When Cd2ZnS3 (Imm2) is calculated with Boltzmann equation in r²SCAN+rVV10, the share of the lattice thermal conductivity that is tunnelling between modes at 300 K by the Boltzmann equation in r2SCAN is 1.22 %, the ratio of the best direction's lattice thermal conductivity to the worst's at 300 K by the Boltzmann equation in r2SCAN is 1.21, the lattice thermal conductivity in its worst direction at 300 K by the Boltzmann equation in r2SCAN is 8.49 W/(m K), the mean width of the phonons, as a share of their frequency, at 300 K by the Boltzmann equation in r2SCAN is 0.95 % and the mean lattice thermal conductivity at 300 K by the Boltzmann equation in r2SCAN is 9.28 W/(m K).
We ran r²SCAN on chalcopyrite-type LiPN2 and found that its lattice thermal conductivity in its best direction at 300 K by the Boltzmann equation in r2SCAN is 46.84 W/(m K).
When Cu3SeBr2 (Imm2, orthorhombic) is calculated with r²SCAN, the density is 5.40 g/cm³, the energy above competing phases is 31 meV/atom, the cohesive energy is 3.11 eV/atom and the states at Fermi level is 0.52 per eV per atom.
When Li2Ti2O5 (Ccc2, orthorhombic) is calculated with HSE, the calculated band gap is 5.73 eV.
We ran r²SCAN with the gap of HSE06, with independent particles on PrCO (C2/m, monoclinic) and found that its film's extinction coefficient k at 193 nm is 0.99 and its film's refractive index n at 193 nm is 2.96.
When ZrO2 (P-43m, cubic) is calculated with r²SCAN, the volume is 11.2 Å³ per atom. When ZrO2 (P21/c) is measured, the volume is 11.72 Å³/atom (diffraction).
When RbBaBr3 (R3c, rhombohedral) is calculated with HSE, the calculated least direct gap is 5.69 eV and the calculated band gap with spin-orbit coupling is 5.54 eV.
When ZnTiF6 (R-3) (temperature: 300) is calculated with Boltzmann equation in PET-MAD, on a structure that the potential relaxed and DFT didn't, the share of the lattice thermal conductivity that is tunnelling between modes at 300 K by the Boltzmann equation in a learned potential is 14.86 %, the share of the heat-carrying phonons' scattering that is by four-phonon collisions at 300 K by the Boltzmann equation in a learned potential is 19.3 %, the free path beyond which half of the heat is carried at 300 K by the Boltzmann equation in a learned potential is 6.6 nm, the lattice thermal conductivity along a at 300 K by the Boltzmann equation in a learned potential is 2.74 W/(m K), the lattice thermal conductivity along b at 300 K by the Boltzmann equation in a learned potential is 2.74 W/(m K) and the lattice thermal conductivity along c at 300 K by the Boltzmann equation in a learned potential is 3.59 W/(m K).
When NaSn3Se4 (I4/mmm) is calculated with r²SCAN+rVV10, the formation energy is -0.64 eV per atom.
When ZrNiAl-type LaPtSn is calculated with GGA-PBEsol, the bulk modulus is 106 GPa.
When Zr4GeSb7 (Pm, monoclinic) is calculated with r²SCAN, the shear modulus is 60 GPa and the Young's modulus is 149 GPa.
We ran r²SCAN on RbSnS3 (P-1, triclinic) and found that its electronic permittivity by r2SCAN is 4.82.
We ran r²SCAN on Sc4GaS3 (I4/mmm, tetragonal) and found that its phonon-limited resistivity at 300 K along the best direction in r2SCAN is 23.45 μΩ cm, its ratio of the highest to the lowest resistivity by direction in r2SCAN is 1.02, its phonon-limited resistivity at 77 K by Ziman's formula in r2SCAN is 2.36 μΩ cm, its rise of the phonon-limited resistivity with temperature at 300 K in r2SCAN is 0.391 % per K, its Drude lifetime of the electrons at 300 K in r2SCAN is 17.9 fs and its plasma energy in r2SCAN is 3.39 eV.
We ran r²SCAN+rVV10 on Rh2Pt7 (C2/m, monoclinic) and found that its largest atomic moment is 0.96 μB, its magnetisation is 0.38 T, its size of the spin polarisation at Fermi level is 4 % and its lead of parallel spins over the best other order is 27 meV per magnetic atom.
We ran r²SCAN on Ba5Ga6O14 (Cmc21, orthorhombic) and found that its density is 5.45 g/cm³, its energy above competing phases is 42 meV/atom and its cohesive energy is 5.18 eV/atom.
When ordered In0.25Ga0.75As (P-43m, cubic) (temperature: 300, mass of: Ga, mass: 137.3) is calculated with Boltzmann equation in r²SCAN+rVV10, with Ga's mass set to 137.3, the share of the lattice thermal conductivity that is tunnelling between modes at 300 K by the Boltzmann equation in r2SCAN, with one element's mass changed is 1.00 %, the share of the heat-carrying phonons' scattering that is by four-phonon collisions at 300 K by the Boltzmann equation in r2SCAN, with one element's mass changed is 18.0 %, the free path beyond which half of the heat is carried at 300 K by the Boltzmann equation in r2SCAN, with one element's mass changed is 490.1 nm, the lattice thermal conductivity along a at 300 K by the Boltzmann equation in r2SCAN, with one element's mass changed is 30.84 W/(m K), the lattice thermal conductivity along b at 300 K by the Boltzmann equation in r2SCAN, with one element's mass changed is 30.84 W/(m K) and the lattice thermal conductivity along c at 300 K by the Boltzmann equation in r2SCAN, with one element's mass changed is 30.84 W/(m K).